crystal; symmetry; case; method; result; measured
La3Ga5ZrO14; P321; -; r²SCAN; ΔEf -2.9 eV/atom; -
LuCuTe2; P3m1; -; r²SCAN, of the electrons alone, at long wavelengths; "birefringence 0.098; optical refractive index 3.260"; -
NaBaNiGa; Cmcm; wavelength: 633, thickness: 10; r²SCAN, from the optical spectrum; conduction-electron plasma energy 2.45 eV; -
BaAu2(SO4)2; Ccce; -; r²SCAN+rVV10; mean atomic volume 15 Å³ per atom; -
tiemannite (HgSe); -; -; HSE; theoretical band-gap energy 0.0 eV; band gap 0.0 eV (zero-gap material)
K2Ni3Te4; Fmmm; -; r²SCAN; ion-clamped dielectric constant 9.97; -
ScGa2Al3; P4/mmm; -; r²SCAN; "solar absorptivity of a planar surface 26 %; localised surface plasmon Q factor (−ε1/ε2) for 633 nm light 0.38; reflectance R at λ = 633 nm 70 %; luminous transmittance in daylight (10 nm film) 10 %; ΔR between polarizations at 633 nm 4 points; principal plasma energy ratio ħω_p,mid/ħω_p,max 1"; -
HfTa2; P-3m1; -; r²SCAN; ΔEf 0.1 eV/atom; -
WOs2Zn; Fm-3m; -; r²SCAN; "ρ 18.21 g cm⁻³; energy relative to competing phases 75 meV atom⁻¹; cohesive energy (E_coh) 6.36 eV/atom; total DOS at the Fermi energy 0.14 per eV per atom"; -
CuPt2S4; P2/m; -; r²SCAN; "m*_DOS,e 0.337 mₑ; electron effective mass in the lightest direction 0.258 mₑ; maximum directional electron effective mass 0.50 mₑ; interband spacing to the next-higher band at the electron band edge 1.49 eV; m*_DOS,h 0.972 mₑ; mh* along the lightest direction 0.377 mₑ"; -
pyrite-type MgSe2; Pa-3; -; r²SCAN+rVV10; magnetic moment per atom 0.0 μB per atom; -
(NO2)H3F4; Cm; -; the Bethe-Salpeter equation for an X-ray absorption spectrum (on r²SCAN's bands); BSE absorption cross-section at the first N K-edge peak 15.553 Mb; -
CsAsO2; Pbcm; -; r²SCAN; "ρ 4.38 g cm⁻³; energy relative to competing phases -6 meV atom⁻¹; cohesive energy (E_coh) 3.93 eV/atom"; -
ZnCl2; I-42d; -; HSE; theoretical band-gap energy 5.6 eV; -
SiBr2Cl4; P1; -; HSE; theoretical direct band gap 2.22 eV; -
Ag2Te; Pnma; -; r²SCAN; ΔEf -0.1 eV/atom; Ag2Te (orthorhombic): formation enthalpy -36 kJ/mol (298 K)
PtGaGe; F-43m; -; r²SCAN; mean atomic volume 18 Å³ per atom; -
NaNO3; Ama2; -; r²SCAN; ΔEf -1.0 eV/atom; NaNO3 (α): formation enthalpy -466.5 kJ/mol (298 K)
Ta2Ni3S8; Pbam; -; r²SCAN; ΔEf -0.9 eV/atom; -
Co3OsSb12; R-3; temperature: 1200; PET-MAD, by classical dynamics at 300 K; linear expansion coefficient α at 300 K from uMLIP molecular dynamics 8.5 ×10⁻⁶ K⁻¹; -
BiAsO4; P21/m; -; r²SCAN+D4; "lowest zone-centre optical mode frequency 45 1/cm; highest zone-centre phonon wavenumber with the longitudinal-optical (LO) correction 923 1/cm; smallest principal static dielectric constant 8.48"; -
CsSrF3; I4/mcm; -; r²SCAN+rVV10; mean atomic volume 21 Å³ per atom; -
ScRhPtZn; F-43m; -; r²SCAN; energy relative to competing phases -6 meV atom⁻¹; -
Mn5Si3-type Y5Si3; -; -; r²SCAN; mean atomic volume 25 Å³ per atom; -
HfNb8C8; P-31m; wavelength: 633, thickness: 10; GGA-PBEsol; "b* (yellowness/blueness) 10; C* 11; solar absorptivity of a planar surface 40 %; luminous transmittance in daylight (10 nm film) 26 %; photon-energy span of the hyperbolic band 0.00 eV; ΔR between polarizations at 633 nm 1 points"; -
grumiplucite (Bi2HgS4); C2/m; -; HSE; theoretical direct band gap 1.90 eV; band gap 1.41 eV (powder, diffuse reflectance)
LiBeN; P21/c; -; r²SCAN+rVV10; "ρ 1.99 g cm⁻³; cohesive energy (E_coh) 4.46 eV/atom"; -
PtO2; C2/m; temperature: 300; r²SCAN; "largest principal value of the r2SCAN BTE lattice thermal conductivity tensor at 300 K 197.07 W/m·K; smallest eigenvalue of the κL tensor at 300 K (r2SCAN-BTE) 37.27 W/m·K; ratio of maximum to minimum directional lattice thermal conductivity at 300 K from the Boltzmann transport equation with the r2SCAN functional 5.29; r2SCAN-BTE orientationally averaged lattice thermal conductivity at 300 K in the isotopically pure limit 102.87 W/m·K; mean relative spectral width of the phonon modes at 300 K from Boltzmann transport theory at the r²SCAN level 0.3 %; fractional contribution of intermode tunnelling to κph at T = 300 K from the phonon Boltzmann equation in r2SCAN 0.0 %"; -
ThUB24; P4/mmm; -; r²SCAN; ΔEf -0.3 eV/atom; -
Pr4Pt16B3; Pmm2; -; r²SCAN+rVV10; ΔEf -0.8 eV/atom; -
OsSeS; Pmn21; -; r²SCAN; static relative permittivity 23; -
Hg2WO4; I222; -; the Bethe-Salpeter equation (on r²SCAN's bands); "Bethe-Salpeter binding energy Eb of the first singlet exciton 0.341 eV; exciton singlet–triplet splitting 411.0 meV"; -